First-principles data

[rev-vdW-DF2] Cd4SSe2Te (P4mm): average volume per atom = 24.0 Å3/atom
[WC] lead scandium niobate (Pb₂ScNbO₆) (P4/mmm, No. 123): computed direct band gap = 1.391 eV [measured: Pb2ScNbO6 (alloy, Pm-3m): band gap = 3.2 eV (optical absorption edge)]
[rigid-ion Morse (force field)] CoNiTi₂O₆ (R3, No. 146), +6.75% shear strain between [1-100] and [11-20]: strain energy E_s = 14.76 meV per atom, shear component of the stress tensor = 6.663 GPa
[DFT-LDA] ordered TiGe₀.₂₅Si₀.₇₅ (R3, No. 146): density of states N(E) averaged over approximately E_F ± 0.2 eV = 0.716 states/eV per atom